{"compound": "MgBe3O4", "space_group": "Amm2", "method": "MACE-MPA-0 (machine-learned potential)", "modulus of rigidity (Hill average) [GPa]": 67.64, "Young's modulus (Voigt–Reuss–Hill average) [GPa]": 177.3, "Voigt-Reuss-Hill Poisson ratio ν_VRH": 0.311, "polycrystalline P-wave velocity [km s⁻¹]": 9.402, "isotropic aggregate V_S [km s⁻¹]": 4.926, "Debye temperature from elastic constants [K]": 801.0}
{"compound": "Au2GeS3", "space_group": "Imm2", "method": "DFT (r2SCAN)", "remark": "doubtful: it relaxed to a cell whose proportions differ from the given one's by over 8%", "density of states within about 0.2 eV of the Fermi energy [states/eV per atom]": 0.158}
{"compound": "AlBN2", "space_group": "Pmmn", "system": "under an applied pressure of 3 GPa", "method": "rev-vdW-DF2", "maximum first-shell bond length around nitrogen [angstrom]": 1.539, "volume change [%]": -5.196}
{"compound": "ScNi", "space_group": "Pm-3m", "method": "MACE-MPA-0 (machine-learned potential)", "remark": "without LO-TO splitting", "top zone-centre optical mode [cm-1]": 171}
{"compound": "In2AlN2As", "space_group": "P3m1", "method": "DFT (r2SCAN)", "density of states within about 0.2 eV of the Fermi energy [states/eV per atom]": 0.191}
{"compound": "Zr5Si3", "space_group": "I4/mcm", "method": "PET-OMat-S (machine-learned potential)", "E_form [eV/atom]": -0.81, "lab value": "Zr5Si3 (P63/mcm): formation enthalpy = -138 kcal/mol (298 K)"}
{"compound": "MgSnO2", "space_group": "P4/nmm", "method": "DFT (r2SCAN)", "remark": "doubtful: it includes the strain energy of another functional's geometry", "E_form [eV/atom]": -1.98}
{"compound": "SnMg2SiAs4", "space_group": "I-4", "method": "DFT-PBEsol", "E_form [eV/atom]": -0.28}
{"compound": "ZnCd4Se4Te", "space_group": "R3m", "method": "DFT-PBE", "lowest Γ-point phonon frequency excluding acoustic modes (imaginary reported as negative) [cm-1]": 22.80}
{"compound": "PdFeB2", "space_group": "Amm2", "method": "PET-OMat-S (machine-learned potential)", "lowest Γ-point phonon frequency excluding acoustic modes (imaginary reported as negative) [cm-1]": 154.7}
{"compound": "GaAlIn4Se3S3", "space_group": "Cm", "method": "PBE+D3(BJ)", "shortest Se nearest-neighbour distance [angstrom]": 2.647, "maximum first-shell bond length around selenium [angstrom]": 2.685}
{"compound": "TiHfAs2Br2", "system": "freestanding sheet", "method": "DFT-PBE", "remark": "doubtful", "conduction band minimum below the vacuum level [eV]": 3.84}
{"compound": "Mo3WTe8", "space_group": "Pm", "system": "+2% strain along the [010] axis, no transverse cell relaxation", "method": "PBE+D3(BJ)", "mean nearest-neighbor separation [angstrom]": 2.740, "shortest Mo nearest-neighbour distance [angstrom]": 2.701, "maximum first-shell bond length around molybdenum [angstrom]": 2.892}
{"compound": "alpha-quartz silica", "space_group": "P3_221", "method": "SevenNet-l3i5+D3(BJ) (machine-learned potential)", "volume per atom [Å³ per atom]": 12.6, "lab value": "volume = 12.56 Å³/atom (diffraction)"}
{"compound": "Ti2CO", "space_group": "R-3m", "system": "biaxially strained by +1% in the (11-20) plane", "method": "DFT-PBEsol", "volume per atom [Å³ per atom]": 9.9}
{"compound": "theta-alumina", "system": "biaxially strained by +1.5% in the (001) plane", "method": "rigid-ion Morse (force field)", "energy relative to the unstrained structure [meV/atom]": 4.461, "average in-plane stress (σ_xx + σ_yy)/2 (tensile > 0) [GPa]": 5.360}